DFT results

Calculations on TiNbO₄ in #65 ((001) plane strained biaxially by +2%) with GGA-PBEsol yield a calculated band gap of 0.0 eV.

Calculations on spinel magnesium gallium oxide ((001) plane strained biaxially by -1%) with GGA-PBEsol yield a calculated band gap of 3.3 eV.

Calculations on NbNiSi in #216 (P = 1.5 GPa) with WC yield a calculated band gap of 0.0 eV.

Calculations on cubic pyrochlore yttrium digermanate (uniaxially strained by -1.2% along [111]) with r²SCAN yield a calculated band gap of 4.1 eV.

With GGA-PBEsol, we obtain for HfTi₃Si₃Ge in #6 ((010) plane strained biaxially by +0.8%) a calculated band gap of 0.0 eV.

With GGA-PBE, we obtain for V₂TaNbO₈ in #12 (uniaxially strained by -3% along [100]) a calculated band gap of 0.0 eV.

Calculations on a 2D slab of ordered InSe₀.₅S₀.₅ (+1.2% in-plane biaxial strain) with HSE06@PBE yield a calculated band gap of 2.3 eV.

Calculations on a sheet of GeBi2Te4 (+2% biaxial strain in its plane) with GGA-PBE (remark: doubtful: the gap is so narrow that the bands may be crossed or inverted) yield a calculated band gap of 0.1 eV.

With GGA-PBEsol, we obtain for marcasite-type OsAs₂ a calculated band gap of 0.7 eV. When it is measured, the optical gap is 0.9 eV (at 300 K, by optical reflection, on a polycrystal).

With optB88-vdW, we obtain for rhombohedral aluminium trifluoride (cell parameters taken from GaF₃) a calculated band gap of 7.4 eV. Experimentally, unstrained AlF3 (R-3c) has a band gap of 11.0 eV (approximate value).

Calculations on ordered Ga₀.₃₇₅Al₀.₆₂₅As in #156 ((112̄0) plane strained biaxially by -1.2%) with PBE0@PBE yield a calculated band gap of 2.2 eV.

With GGA-PBEsol, we obtain for ZrWMo₂S₈ in #25 a calculated band gap of 0.0 eV.

With HSE03, we obtain for a 2D slab of HfZrTiS₆ a calculated band gap of 1.5 eV.

With r²SCAN, we obtain for Cs3HBr2 in P-6m2 a calculated band gap of 3.2 eV.

With HSE, we obtain for copper antimony disulphide in #62 a calculated band gap of 1.5 eV. When it is measured, the band gap is 1.5 eV.

With GGA-PBEsol, we obtain for CoNi₄Si₁₀ in #87 (+2% (001) biaxial strain, out-of-plane dimension fixed) a calculated band gap of 0.0 eV.

With GW (G0W0@PBE), we obtain for ordered W₀.₂₅Mo₀.₇₅Se₂ in #25 a calculated band gap of 1.2 eV.

Calculations on Ca₃TaCAs₂ in #187 with rSCAN yield a calculated band gap of 0.0 eV.

With GGA-PBE, we obtain for CSi3 in R3m (-1.2% biaxial strain in the (0001) plane) a calculated band gap of 0.0 eV.

With TPSS, we obtain for a 2D slab of ordered W₀.₅Mo₀.₅S₂ a calculated band gap of 1.7 eV.

With rVV10, we obtain for Ge₂Al₂S₅ in #164 a calculated band gap of 0.0 eV.

Calculations on matlockite-type BaFCl (cell parameters taken from BaFBr) with HSE06@PBE yield a calculated band gap of 6.9 eV.

Calculations on D019 Ti₃Ga with r²SCANh yield a calculated band gap of 0.0 eV.

Calculations on HfZr₂Nb₂O₁₀ in #166 with vdW-DF-C09 yield a calculated band gap of 0.0 eV.